Crystal, Space group, System, Theory, Result, experiment
ZrSnSe4, #82, under biaxial strain of +4.5% in the (110) plane, PBEsol, lattice constant c 11.41 Å; density 4.558 g/cm³; mean distance to the nearest neighbour 2.543 Å; shortest distance from Sn to its first shell of neighbours 2.556 Å; longest distance from Sn to its first shell of neighbours 2.563 Å; strain normal to the (110) plane -2.935 %, -
Tl5Te3, I4/mcm, +1% biaxial strain in the (100) plane, PBEsol, lattice constant c 12.83 Å; density 9.401 g/cm³; mean distance to the nearest neighbour 3.172 Å; shortest distance from Tl to its first shell of neighbours 3.160 Å; longest distance from Tl to its first shell of neighbours 4.061 Å; strain normal to the (100) plane -0.802 %, "unstrained Tl5Te3 (Cr5B3 type, I4/mcm): density = 9.29 g/cm³ (X-ray density, X-ray diffraction); unstrained Tl5Te3 (I4/mcm): a = 8.93, c = 12.598 Å (X-ray diffraction)"